Simulation summary

With DFT-HSE06, we obtain for Pb3O4 (Pbam, no. 55) (uniaxial [100] strain of +1%) a computed Eg of 2.1 eV. In the lab, unstrained Pb3O4 (red lead, P42/mbc) shows a band gap of 2.25 eV.
With DFT-PBEsol, we obtain for YSc2In2N5 (C2/c) a formation enthalpy of -1.1 eV atom⁻¹.
With DFT-r2SCAN, we obtain for AgPdY2 (Fm-3m, no. 225) (in the Sc2PdAg lattice) a C44 of 57.21 GPa, a polycrystalline Poisson's ratio ν (Hill average) of 0.387, a longitudinal sound velocity vl (polycrystalline) of 5.111 km s⁻¹, a shear sound speed (polycrystalline) of 2.196 km s⁻¹ and a Debye temperature from elastic constants of 277.4 K.
With HSE06+D3(BJ), we obtain for SnS2 (P-6m2, no. 187) an onset of the high-absorption region (α ≥ 10/μm) of 3.196 eV, a reflectance R at λ = 589 nm of 21.35 %, an index of refraction n for 589 nm light of 2.717, an extinction coefficient κ (λ = 589 nm) of 0.028, an index of refraction n for 193 nm light of 2.943 and an extinction coefficient κ (λ = 193 nm) of 2.210. Experiment gives SnS2 (P-3m1) a refractive index of 2.16 (at 589 nm, least principal value).
Calculations on Ga2RuTi6 (P-62m, no. 189) with DFT-PBEsol yield a near-Fermi-level density of states (DOS, window half-width ≈ 0.2 eV) of 1.193 states/eV per atom.
With DFT-PBEsol, we obtain for Pd6FeMg (P4/mmm, no. 123) (under biaxial strain of -2% in the (001) plane) an out-of-plane strain ε⊥ for the (001) orientation of 2.702 %.
Calculations on D022 NbAl3 (I4/mmm) (+2% biaxial strain in the (110) plane) with DFT-HSE06 yield a near-Fermi-level density of states (DOS, window half-width ≈ 0.2 eV) of 0.122 states/eV per atom, a strain energy of 13.13 meV per atom and a mean in-plane stress σ∥ (positive = tensile) of 6.404 GPa.
Calculations on hexagonal LiO (P6_3/mmc, no. 194) with TASK yield a computed Eg of 3.7 eV. In the lab, LiO (P63/mmc) shows an optical gap of 3.0 eV (powder, 295 K, UV/Vis diffuse reflectance).
With PBEsol+DMFT, we obtain for InPd2Pt3 (Fddd, no. 70) (at 7.5 GPa) a highest long-lived on-site d-electron moment in the paramagnetic (PM) phase of 0.028 Bohr magnetons, a largest equal-time local magnetic moment of any d shell of 0.706 Bohr magnetons and a ratio of the quasiparticle effective mass to the band mass of 1.015.
Calculations on AuPd4Fe (Pmmm, no. 47) (90° spin-spiral state) with DFT-PBEsol yield a net magnetic moment μ of 0.0 μB per atom.
With DFT-r2SCAN, we obtain for Sn8Pt3Pd (Pm-3m, no. 221) an a of 6.494 Å, a theoretical density of 9.953 g cm⁻³ and an average distance from each atom to its closest neighbor of 2.811 Å.
Calculations on HfZrSnO6 (I4mm) with DFT-PBEsol yield a computed Eg of 1.4 eV.
With DFT (LDA), we obtain for Al2TeO6 (P-31m, no. 162) (under biaxial strain of -1.5% in the (11-20) plane) a harmonic average of the effective mass of holes over crystal directions of 0.941 m_e.
Calculations on C10H16N2O3S4 (C2/c, no. 15) with SCAN+rVV10 yield a formation enthalpy of -0.2 eV atom⁻¹.
With DFT-r2SCAN, we obtain for GaNiHf (P-62m, no. 189) (under biaxial strain of -3% in the (0001) plane) an out-of-plane strain ε⊥ for the (0001) orientation of 5.488 %.
With PET-OMat-S (machine-learned potential), we obtain for Sn3Sc3Si2 (P-62m, no. 189) a cell volume per atom of 21 Å^3/atom.
Calculations on C4H6N2S2Pb (Pmmn) with SevenNet-0+D3(BJ) (machine-learned potential) yield a wavenumber of the lowest-lying optical phonon at the Brillouin zone centre (negative if imaginary) of -86.58 cm⁻¹.
With DFT-PBEsol, we obtain for LaO2 (P4_2/mnm, no. 136) (remark: doubtful: a missing or small moment may come from starting with too little spin, or none) a formation enthalpy of -2.6 eV atom⁻¹.
Calculations on Hg2CdSe3 (F222, no. 22) with DFT-r2SCAN yield a cell volume per atom of 24 Å^3/atom.
With PET-OMat-S (machine-learned potential), we obtain for GaZn2Co3 (P-3m1, no. 164) a formation enthalpy of -0.1 eV atom⁻¹.
With DFT-r2SCAN, we obtain for Gd4BiSbN4 (P4/mmm) a C13 of 33.76 GPa, a C33 of 41.69 GPa, a C44 of 12.76 GPa, a max. atomic spin moment ms of 6.864 Bohr magnetons, a polycrystalline Poisson's ratio ν (Hill average) of 0.314 and a longitudinal sound velocity vl (polycrystalline) of 2.979 km s⁻¹.
With SevenNet-0+D3(BJ) (machine-learned potential), we obtain for HfGeO4 (C2/m) a GH of 34.39 GPa, a Hill-averaged Young's modulus of 95.65 GPa, a polycrystalline Poisson's ratio ν (Hill average) of 0.391, a longitudinal sound velocity vl (polycrystalline) of 5.321 km s⁻¹, a shear sound speed (polycrystalline) of 2.255 km s⁻¹ and a Debye temperature from elastic constants of 323.7 K.
With DFT-PBEsol, we obtain for In2Li2YCa (P-3m1, no. 164) a wavenumber of the lowest-lying optical phonon at the Brillouin zone centre (negative if imaginary) of 77.05 cm⁻¹.
With DD-r²SCANH, we obtain for C24H16S2 (P2_1/c, no. 14) (at 2 GPa) a computed Eg of 2.9 eV.